optB88-vdW gives the point defect O_{i}× in La6CO5 (C2/m) (36 atoms/cell) a density of states within about 0.4 eV of the Fermi level of 0.334 states/eV per atom.
DFT-r2SCAN gives a neutral Hg vacancy (site 2 of 3) in BeHg3S4 (Cm) (32-atom cell) a mean outward shift of the defect site's first shell of neighbours of -0.229 Å and a largest shift of a host atom of 0.345 Å.
DFT-PBEsol predicts that the point defect Bi_{Ge} (8-fold site) in La2ScRh4Ge3 (C222) (1-in-9 replacement) has a substitution energy of 0.62 eV.
rVV10 gives the point defect Vac_{I}× in GaSI (Pmn2_1) (pure-element reservoirs, 36-atom supercell) a formation energy of 1.67 eV.
EAM (force field) predicts that the (10-10) face of Zr2PdAl3 (P6_3/mmc) (film thickness 13.9 Å) has a surface energy of 1.25 J/m2.
WC predicts that the point defect Bi_{Ge} (next to 6 Hf and 3 Pd) in HfPdGe (P31m) (1-in-9 replacement) (remark: doubtful: it includes the strain energy of another functional's geometry) has a substitution energy of 2.00 eV.
optB86b-vdW gives the point defect Sr_{i}× in SrNiTeO6 (P312) (27 atoms/cell) a calculated widest gap near the Fermi level of 0.542 eV and a calculated gap between filled and empty levels of 0.028 eV.
DFT-PBEsol gives the (001) face of Sr5Zn2 (C2/c) (film thickness 8.1 Å) a surface energy of 0.48 J/m2.
DFT (LDA) gives the (100) surface of BaPt2Zn4 (P42/mnm) (7.9 Å film) a work function of 3.54 eV.
rVV10 predicts that K substituting for Hf in 1T-HfTe2 (P-3m1) (1 in 9) has a density of states within about 0.4 eV of the Fermi level of 0.392 states/eV per atom.
r2SCAN+rVV10 predicts that the point defect Vac_{Fe}× (site 2 of 4) in Fe15Si (Pm-3m) (32-atom cell, Fe-rich growth conditions) (remark: doubtful: it includes the strain energy of another functional's geometry) has a formation energy of 1.98 eV.
DFT (LDA) predicts that CaMgF4 (P4/mmm) has a calculated band gap of 6.01 eV.
DFT-r2SCAN gives the (001) face of IrAsTe (P2_1/c) (film thickness 12.4 Å) a surface energy of 0.97 J/m2.
DFT-r2SCAN predicts that the (10-10) face of ordered Na0.5Li0.5NbSe2 (P-3m1) (film thickness 15.1 Å) has a surface energy of 1.09 J/m2.
DFT-r2SCAN gives Sn4Si3Ge5 (Cm) a formation energy of 0.10 eV/atom.
WC gives a film, in (010) orientation, of silicon(IV) sulfide (SiS2) (thickness ≈ 12 Å) an ionization energy of 6.62 eV.
DFT-PBEsol gives the point defect Pt_{Ni}× (site 5 of 5) in Fe3PtNi8 (P2/m) (24 atoms/cell) a density of states within about 0.4 eV of the Fermi level of 0.903 states/eV per atom, a spin polarisation near the Fermi level of -57.11 %, a net spin moment of the cell of 27.97 μB and a largest spin moment on one atom of 2.903 μB.
As measured, undoped TaTe4 (P4/mcc) has a band gap of 0 eV (metallic, no gap). DFT-HSE06 predicts that the point defect Ir_{Ta} in tantalum tetratelluride (TaTe4) (C2/c) (1-in-6 replacement) has a calculated widest gap near the Fermi level of 0.208 eV and a calculated gap between filled and empty levels of 0.208 eV.
r2SCAN+rVV10 predicts that the point defect Ni_{Cu} in SrYCuSeTe2 (Cmcm) (1-in-6 replacement) has a substitution energy of 0.57 eV.
BLYP gives the point defect P_{Te} in LaBiTe (P4/nmm) (1-in-8 replacement) (remark: doubtful: it includes the strain energy of another functional's geometry) a substitution energy of 1.53 eV.
DFT-r2SCAN gives Ta substituting for W (site 1 of 2) in W3O8 (P2/c) (1 in 12) a lattice constant a of 5.006 Å, a lattice constant b of 5.771 Å, a lattice constant c of 10.52 Å, a mean distance from the doped site to its 6 nearest neighbours of 1.995 Å and a change in volume per atom of 0.086 %.
DFT (LDA) gives the (100) surface of Pb3SeTe2 (Pmmn) (6.7 Å film) a work function of 4.53 eV.
DFT-HSE06 predicts that ordered La3AsSe0.5S1.5 (C2/m) has a density of states within about 0.4 eV of the Fermi level of 0.359 states/eV per atom.
vdW-DF-cx predicts that the (0001) face of NiGeO3 (R-3) (film thickness 4.5 Å) has an electron affinity of 4.50 eV.